Calculated properties

| compound | space group | method | remark | maximum local moment m_max [Bohr magnetons] | μ_0M_s [T] | energy by which FM order is favored over the best competing order [meV per magnetic atom] | expt. |
|---|---|---|---|---|---|---|---|
| Mg30CoTiO32 | P4/mmm | r2SCAN+U | the magnetic order is undecided | 1.84 | 0.06 | 0.0 | - |
| monoclinic wolframite-type CuWO4 | P2/c, No. 13 | r2SCAN+U | - | 0.74 | 0.00 | -9 | CuWO4 (triclinic cuproscheelite, P-1): ordered moment = 0.67 μB (for Cu) |